DFT (PBEsol) run on rhombohedral LiNaNb₂O₆ (R3) finished: calculated band gap = 3.19 eV
rev-vdW-DF2 run on orthorhombic HfMo (Cmmm) finished: calculated band gap = 0.00 eV
DFT (LDA) run on β-GaS, two-dimensional (2D) nanosheet, 1 layer thick finished: calculated band gap = 2.37 eV [lab value: GaS (hexagonal layered, P63/mmc): optical gap 3.02 eV (few layers, film, 2 layers, UV-visible absorption spectroscopy)]
PBE0@PBE run on K3SbSe4 (R3c) finished: calculated band gap = 3.15 eV
DFT (PBE) run on trigonal Fe₂Ni(101̄1) slab (P3̄m1), film thickness 5.9 Å finished: calculated band gap = 0.00 eV
HSE06@PBE run on trigonal AlAsGa₂P₂(112̄0) slab (P3m1), film thickness 3.9 Å finished: calculated band gap = 2.68 eV
DFT (LDA) run on In3Ga2Te3Se2 (C2/m) finished: calculated band gap = 0.00 eV
hybrid DFT (HSE06) run on rhombohedral ordered In₀.₇₅Ga₀.₂₅N(112̄0) slab (R3m), film thickness 6.9 Å finished: calculated band gap = 1.57 eV
HSE06@PBE run on B4 MgSe(112̄0) slab, film thickness 10.5 Å finished: calculated band gap = 3.75 eV [lab value: bulk MgSe (zinc blende, F-43m): band gap 4.05 eV (300 K)]
DFT (LDA) run on SnGe2 (C2/m) finished: calculated band gap = 0.00 eV
DFT (PBE) run on trigonal MgN₂Si(112̄0) slab (P3m1), film thickness 6.2 Å finished: calculated band gap = 1.82 eV [lab value: bulk MgN2Si (Pna21): band gap 5.6 eV (X-ray emission and absorption)]
DFT (PBEsol) run on MnP-type GePt(001) slab (Pnma), film thickness 9.1 Å finished: calculated band gap = 0.00 eV [lab value: bulk GePt (Pnma): band gap 0 eV (a metal, no gap)]
HSE06@PBE run on wurtzite CdS (P6₃mc) finished: calculated band gap = 1.97 eV [lab value: band gap 2.41 eV (wurtzite, direct)]
DFT (PBEsol) run on beta-quartz GeO₂ (P6₂22) finished: calculated band gap = 3.43 eV [lab value: GeO2 (amorphous): optical gap 5.6 eV (absorption edge, fused glass)]
hybrid DFT (HSE06) run on monoclinic ordered PbSe₀.₆Te₀.₄(100) slab (C2/m), film thickness 12.9 Å finished: calculated band gap = 1.10 eV
LAK run on monoclinic BeCd₄Se₂Te₃(010) slab (Cm), film thickness 4.3 Å finished: calculated band gap = 2.51 eV
rSCAN run on Cr3S4-type Co₃Se₄ finished: calculated band gap = 0.00 eV
r²SCAN+D3(BJ) run on romarchite (OSn), two-dimensional (2D) nanosheet, 3-layer slab finished: calculated band gap = 0.64 eV [lab value: OSn (P4/nmm): optical gap 4.2 eV (nanostructure, 1 layer, electron energy-loss onset)]
WC run on tetragonal BiTa (I4₁md) finished: calculated band gap = 0.00 eV
GLLB-SC run on beta-Ga₂O₃(100) slab, film thickness 17.9 Å finished: calculated band gap = 4.60 eV [lab value: bulk Ga2O3 (β, C2/m): optical gap 4.7 eV (single crystal, (100) face, UV transmission)]
DFT (PBEsol) run on trigonal Ag₂Li(0001) slab (P3̄m1), film thickness 13.7 Å finished: calculated band gap = 0.00 eV
DFT (PBEsol) run on monoclinic InSn(010) slab (C2/m), film thickness 11.5 Å finished: calculated band gap = 0.00 eV [lab value: bulk InSn (phase not stated): band gap 0 eV (a metal, no gap)]
revPBE run on Cu3Pt (Pm-3m) finished: calculated band gap = 0.00 eV [lab value: band gap 0 eV (ordered L1_2, metallic, no gap)]
HSE06+D3(BJ) run on hexagonal AgAsBa (P6₃/mmc) finished: calculated band gap = 0.65 eV
r²SCAN+rVV10 run on CsCl-type RuTi(110) slab, film thickness 8.7 Å finished: calculated band gap = 0.00 eV [lab value: bulk RuTi (B2, Pm-3m): band gap 0 eV (a metal, no gap)]
PBE0 run on ZrTiO4 (I41/a) finished: calculated band gap = 5.58 eV [lab value: ZrTiO4 (alloy, Pbcn): band gap 3.65 eV (diffuse reflectance at room temperature)]
DFT (LDA) run on monoclinic Ni₃Pt(100) slab (C2/m), film thickness 8.5 Å finished: calculated band gap = 0.00 eV
HSE06@PBE run on SbPbAsO6 (P312), (11-20) surface, 7.8 Å film finished: calculated band gap = 4.18 eV
DFT (PBEsol) run on tetragonal ordered Hf₀.₇₅Ti₀.₂₅O₂ (I4̄2m) finished: calculated band gap = 3.37 eV
revPBE run on monoclinic In₃SbSe₁₀Sn₄ (Pm) finished: calculated band gap = 0.00 eV
DFT (PBEsol) run on K3SbS4 (I-43m), (001) surface, 15.3 Å film finished: calculated band gap = 2.13 eV
DFT (LDA) run on zinc-blende BP(110) slab (F4̄3m), film thickness 6.4 Å finished: calculated band gap = 0.57 eV [lab value: bulk BP (F-43m): band gap 2.1 eV]